DFT results

Co3Ag in Pmmn | HSE12 | mean atomic volume: 14.2 Å^3/atom
Ca3Cu3AsPSb in P-62c | r2SCAN | mean atomic volume: 19.4 Å^3/atom
SrMg2F6 in P-31m | PET-MAD-S 1.6+D3(BJ) (machine-learned potential) | mean atomic volume: 13.5 Å^3/atom
CaGa2Sn in Pnma | r2SCAN | mean atomic volume: 23.6 Å^3/atom
Hf2Ta2NbC5 in I4/mmm | r²SCAN+D3(BJ)-ATM | mean atomic volume: 11.6 Å^3/atom
RhIn3 in Pnma | PBEsol | mean atomic volume: 20.3 Å^3/atom
SnGe3Si3C in Pm | SevenNet-l3i5 (machine-learned potential) | mean atomic volume: 20.4 Å^3/atom
ordered Ta1.5Nb1.5Mo in R-3m | r2SCAN | mean atomic volume: 17.3 Å^3/atom
Ge in P43212 | GAM | mean atomic volume: 23.1 Å^3/atom [experiment: volume 20.45 Å³/atom (diffraction)]
CdIrAlSn in Cmc21 | PET-MAD-S 1.6 (machine-learned potential) | mean atomic volume: 18.8 Å^3/atom
MgCdPt4Ga2 in Cmmm | PET-MAD-S 1.6 (machine-learned potential) | mean atomic volume: 15.5 Å^3/atom
IrPtPd2Ge4 in Pm | HSE06 | mean atomic volume: 15.8 Å^3/atom
CaCrMoO6 in Cm | r2SCAN | mean atomic volume: 14.6 Å^3/atom
BaMg2P2O8 in P-3 | HSE06 | mean atomic volume: 15.4 Å^3/atom
Ga2PAs in Pmc21 | PBEsol | mean atomic volume: 21.3 Å^3/atom
In3Ga2P2As3 in Cm | MACE-MPA-0 (machine-learned potential) | mean atomic volume: 25.9 Å^3/atom